DFT results

According to r2SCAN+D3(BJ), a neutral vanadium vacancy defect in hexagonal MoS2Se2V (P-6m2) (24-atom supercell) has a density of states within about 0.4 eV of the Fermi level of 0.281 states/eV per atom, a spin polarisation near the Fermi level of 24.84 %, a net spin moment of the cell of 1.109 μB and a largest spin moment on one atom of 0.736 μB. According to r2SCAN+rVV10, monoclinic PtSe3Ta2Te3 (Cm) has a density of states within about 0.4 eV of the Fermi level of 0.217 states/eV per atom and an energy of mixing from PtTa2Se6 and PtTa2Te6 in the C2/m structure of 7.632 meV/atom. According to PBEsol, monoclinic AgAs3Sn2 (Cc) has a bulk modulus of 57 GPa. According to r2SCAN, P substituting for Se in Rb2Cd2OSe2 (C2/m) (1 in 8) has a substitution energy of 2.61 eV. In the lab, bulk Ca2O7V2 (P-1) shows a band gap of 2.67 eV (powder, UV-visible absorption edge). According to HSE06, the monoclinic Ca2O7V2(110) surface (C2/m) (16.7 Å thin film) has a theoretical band gap of 4.90 eV. At the PBEsol level, the tetragonal Ni8Pt(101) surface (I4/mmm) (12.8 Å thin film) shows a surface energy of 2.53 J/m2. At the r2SCAN level, a neutral interstitial hydrogen atom in orthorhombic C2CsNa (Pbcm) (32-atom supercell) shows a theoretical widest gap near the Fermi level of 3.117 eV and a theoretical gap between filled and empty levels of 0.000 eV. At the r2SCAN level, the rhombohedral Mo2Ti2V(0001) surface (R-3m) (18.0 Å thin film) shows a work function of 3.53 eV. At the PBEsol level, indium-site gallium (site 2 of 4) in rhombohedral HgIn4P4S (R3m) (1/16 substitution) shows a theoretical widest gap near the Fermi level of 0.386 eV and a theoretical gap between filled and empty levels of 0.386 eV. According to HSE12s, fluorine-site oxygen in cubic F6HfTi (Fm-3m) (dopant: O, 16.7%) has a net spin moment of the cell of 1 μB and a largest spin moment on one atom of 0.746 μB. According to MACE-MPA-0 (machine-learned potential), the monoclinic S6Sn5(110) surface (C2/m) (11.8 Å thin film) (remark: doubtful: the cells may differ in a second way, such as a distortion that only some of them made, so their differences needn't come from the stated change) has a surface energy of 0.07 J/m2. According to LDA, V4NiGaC2 (P-6m2) has a density of states within about 0.4 eV of the Fermi level of 0.619 states/eV per atom. At the PBEsol level, the triclinic Hf2Sc8Zr(100) surface (P-1) (15.8 Å thin film) shows a surface energy of 1.31 J/m2. According to r2SCAN, a neutral Se vacancy (next to 6 Mg) in MgScSe2 (P-3m1) (36-atom cell) has a mean outward shift of the defect site's first shell of neighbours of -0.126 Å and a largest shift of a host atom of 0.153 Å. At the optB86b-vdW level, Pb6S5Se (P-3m1) shows a theoretical widest gap near the Fermi level of 0.408 eV and a theoretical gap between filled and empty levels of 0.408 eV. At the PBEsol level, the hexagonal AlCo5(10-10) surface (P-62m) (14.9 Å thin film) shows a mean distance to the nearest neighbour of 2.407 Å, a distance between the film's outermost nuclei of 13.42 Å and a shortest distance between two atoms of 2.329 Å.